Simulation summary

trigonal Pb$_{2}$MgS$_{2}$Se [P-3m1, No. 164]; PBEsol; Voigt–Reuss–Hill shear modulus 30.82 GPa; VRH Young's modulus 79.42 GPa; second-order elastic constant C$_{11}$ 94.29 GPa; second-order elastic constant C$_{12}$ 41.77 GPa; second-order elastic constant C$_{13}$ 48.08 GPa
rutile MgF2 [P42/mnm], +2% uniaxial strain along [001]; PET-MAD-S 1.6 (machine-learned potential); average κ$_{L}$ at 300 K 20.14 W m-1 K-1; phonon thermal conductivity perpendicular to the c-axis at 300 K 17.13 W m-1 K-1; κ$_{L}$ along the c axis at 300 K 26.16 W m-1 K-1; average lattice thermal conductivity of the isotopically pure crystal at 300 K 20.46 W m-1 K-1; vs experimental value: unstrained MgF2 (P42/mnm): thermal conductivity = 15 W/(m K) (293 K), thermal conductivity = 21 W/(m K) (single crystal, in the basal plane), thermal conductivity = 0.21 W/(cm K) (single crystal, along c, at 273 or 293 K)
half-Heusler ZrCoSb; PBEsol; V/N 18.2 Å3/atom
cubic Ca$_{4}$Te$_{3}$Se [Pm-3m, No. 221]; PET-OMAD-S (machine-learned potential); V/N 29.7 Å3/atom
cubic Li [Im-3m, No. 229], (111) biaxial strain, ε = -1.5%; r2SCAN; phonon-limited basal-plane resistivity at 300 K 9.886 μΩ·cm; 300 K lattice-scattering resistivity along c 10.63 μΩ·cm; dimensionless electron–phonon coupling λ$_{el}$-ph 0.454; electronic mean free path at T = 300 K 12.69 nm; vs experimental value: unstrained Li (Im-3m): resistivity = 8.55 μΩ cm (DC); unstrained Li (bcc, Im-3m): resistivity = 8.55 μΩ cm (273 K); unstrained Li (phase not stated): electron–phonon coupling constant = 0.4 (recommended thermodynamic lambda)
cubic Ga$_{4}$P$_{3}$N [P-43m, No. 215]; PBEsol; V/N 17.6 Å3/atom
rock-salt CaS [Fm-3m, No. 225], (001) biaxial strain, ε = +1.5%; PBE (remark: doubtful); CBM effective mass 0.44 m_0
monoclinic Al$_{3}$BN$_{4}$ [Cm, No. 8]; GLLB-SC; CBM effective mass 0.42 m_0
Li3Al2 [R-3m]; revPBE; near-Fermi-level density of states (DOS, window half-width ≈ 0.2 eV) 0.195 states/eV per atom
cubic MgO [Fm-3m, No. 225], (111) biaxial strain, ε = -3.6%; rigid-ion Morse (force field); strain-induced change in total energy 29.11 meV per atom; mean in-plane stress (negative in compression) -14.43 GPa
face-centered cubic Ag, (001) biaxial strain, ε = -0.75%; PBEsol (remark: doubtful: the k-mesh, or the interpolation on it, may be too coarse); intrinsic resistivity at 300 K 1.6 μΩ·cm; vs experimental value: unstrained Ag (Fm-3m): resistivity = 1.6 μΩ cm (300 K)
tetragonal Ti$_{2}$CuGa [P4/mmm, No. 123]; PET-OMAD-S (machine-learned potential); V/N 14.4 Å3/atom
LaOCl [P4/nmm]; PBEsol; V/N 18.9 Å3/atom; vs experimental value: volume = 19.47 Å³/atom (293 K, diffraction)
orthorhombic TaWAl$_{6}$ [Cmmm, No. 65]; r2SCAN; enthalpy of formation -0.25 eV per atom
hexagonal BN [P-6m2, No. 187]; LDA; V/N 8.6 Å3/atom; vs experimental value: BN (F-43m): volume = 5.91 Å³/atom (diffraction)
alpha-AlF$_{3}$, under 5 GPa pressure; PBEsol; dilatation ΔV/V -10.41 %
cubic Mg$_{3}$NF$_{3}$ [Pm-3m, No. 221], (111) biaxial strain, ε = -1.2%; PBE; V/N 11.0 Å3/atom; vs experimental value: unstrained Mg3NF3 (Pm-3m): volume = 10.71 Å³/atom (diffraction)
B1 LiCl; PBEsol (remark: doubtful); macroscopic Grüneisen parameter at 300 K 1.855; vs experimental value: Grüneisen parameter = 1.81 (NaCl structure, from thermal data)
SrMg2N2 [P-3m1], +1.6% uniaxial strain along [11-20], other dimensions held; PBEsol; strain-induced change in total energy 2.096 meV per atom; longitudinal stress in uniaxial tension (+) or compression (−) 3.012 GPa
rhombohedral Ti$_{2}$VB$_{6}$ [R-3m, No. 166]; PET-OMAD-S (machine-learned potential); V/N 8.1 Å3/atom
3R-LaCuO$_{2}$; r2SCAN (remark: doubtful: it includes the strain energy of another functional's geometry); enthalpy of formation -2.54 eV per atom
zinc-blende ZnSe, uniaxial strain ∥ [001]: -2.4%, transverse dimensions constant; PET-OMat-S (machine-learned potential); strain-induced change in total energy 3.344 meV per atom; longitudinal stress in uniaxial tension (+) or compression (−) -1.921 GPa
rhombohedral ScAlN$_{2}$ [R-3m, No. 166], (0001) biaxial strain, ε = -2.4%; AM05; calculated lowest direct bandgap 2.426 eV
rock-salt MgS [Fm-3m], +3% shear strain between [110] and [001]; HSE06@PBE; calculated electronic band gap 3.74 eV
tetragonal NaAlGe [P4/nmm, No. 129]; PBEsol (remark: doubtful); phonon-limited basal-plane resistivity at 300 K 83.50 μΩ·cm; 300 K lattice-scattering resistivity along c 2069 μΩ·cm; dimensionless electron–phonon coupling λ$_{el}$-ph 0.350; electronic mean free path at T = 300 K 6.229 nm; vs experimental value: resistivity = 300 μΩ cm (anti-PbFCl type, tetragonal, single crystal, in the basal plane, 300 K, four-terminal resistivity)
cubic NbMo [Pm-3m, No. 221]; PBEsol (remark: without LO-TO splitting); highest phonon wavenumber at q = 0 (without LO–TO splitting) 258 cm⁻¹
TiPt2 [Cmmm]; LDA (VWN); total magnetic moment per atom 0.00 μB per atom
trigonal CaCd$_{2}$As$_{2}$ [P-3m1, No. 164]; PBEsol; mass density 5.846 g/cm3; average nearest-neighbor distance 2.762 Å; unit-cell parameter a 4.380 Å; unit cell dimension c 7.091 Å; average of the 6 shortest interatomic distances from the Ca site 3.026 Å; vs experimental value: density = 5.74 g/cm³ (CaAl2Si2 type, X-ray density, X-ray diffraction), a = 4.391, c = 7.184 Å
rhombohedral LiYSe$_{2}$ [R-3m, No. 166]; PBEsol; V/N 22.2 Å3/atom
SnSi3 [P3m1]; vdW-DF-cx; enthalpy of formation 0.15 eV per atom
TiAgNiAl [P4mm]; MACE-MPA-0 (machine-learned potential); second-order elastic constant C$_{44}$ 71.36 GPa; Poisson's ratio ν$_{H}$ in the Hill approximation 0.323; polycrystalline longitudinal sound velocity 5.293 km s⁻¹; S-wave velocity of the polycrystalline material 2.707 km s⁻¹; θ$_{D}$^el 367.1 K
tetragonal CdAs$_{2}$ [I4$_{1}$22, No. 98], (001) biaxial strain, ε = -1.6%; PBE+D3; V/N 25.0 Å3/atom